Calculated properties

At the r2SCAN+rVV10 level, a sheet of MnS2 (P-3m1) (3 layers) shows an electron affinity of 5.60 eV.
According to r2SCAN, Ca2Au2MgZn3Ga2 (C2) has a mean distance from Zn to its 8 nearest neighbours of 2.779 Å and a mean distance from Mg to its 8 nearest neighbours of 2.819 Å.
At the HSE06+D3 level, CaMgSbI (R-3m) shows a lattice constant a of 4.604 Å, a lattice constant c of 43.89 Å, a density of 3.872 g/cm³, a mean distance to the nearest neighbour of 2.987 Å and a mean spacing of the layers of 14.63 Å.
At the PET-OMat-S (machine-learned potential) level, Sn6SSe5 (C2/m) shows a lowest optical phonon at the zone centre (negative if imaginary) of -49.38 cm⁻¹.
At the HSE06 level, a P dopant on an O site in MgCdZn2O4 (I-4) (1 in 16) shows a computed gap between filled and empty levels of 0.000 eV.
At the HISS level, a Bi dopant on a Sb site (site 1 of 2) in Ba3Sb2O (Pbam) (1 in 16) shows a computed widest gap near the Fermi level of 1.156 eV and a computed gap between filled and empty levels of 1.156 eV.
According to r2SCAN, NiAs-type TiS has a lattice constant a of 3.266 Å and a lattice constant c of 6.419 Å. In the lab, it shows a = 3.305, c = 6.36 Å.
According to r2SCAN, Zn5NiSe8 (F-43m) has a volume of 20.8 Å³ per atom.
At the r2SCAN level, a neutral Cu vacancy (next to 8 Al and 3 Cu) in Ni2Cu4Al9 (P-3m1) (45-atom cell, from the pure elements) shows a formation energy of 0.77 eV.
At the optB88-vdW level, a neutral Te vacancy (site 3 of 4) in Hf3Zr2S6Te4 (P1) (30-atom cell, from the pure elements) (remark: doubtful: it includes the strain energy of another functional's geometry) shows a formation energy of 2.79 eV.
At the PBEsol+D3(BJ) level, a Ge dopant on a Si site in Zn2SiO4-V (Imma) (1 in 4) (remark: doubtful: it includes the strain energy of another functional's geometry) shows a substitution energy of 3.36 eV.
At the HSE06 level, a Li dopant on a Pt site in Cr3Si-type Mo3Pt (1 in 8) shows a density of states within about 0.4 eV of the Fermi level of 0.751 states/eV per atom.
According to PBEsol, Hf2Zr4PtAu3Ni2Al6 (Cm) has a volume of 17.1 Å³ per atom.
According to r2SCAN, an ordered LaP0.2As0.8(010) slab (Immm) (6.1 Å film) has a surface energy of 0.62 J/m².
According to r2SCAN, ordered InP0.5As0.5 (P1) has a computed widest gap near the Fermi level of 0.522 eV and a computed gap between filled and empty levels of 0.522 eV.
At the r2SCAN level, LaZrAs (P4/nmm) shows a formation energy of -1.13 eV per atom.